Computed values

Task: estimate the PET-MAD-S 1.6 (machine-learned potential) result for alpha-cristobalite SiO2 [P41212].
Answer: average volume per atom 14 A^3/atom
As measured, SiO2 (P41212) has a volume of 14.27 Å³/atom (296 K, diffraction).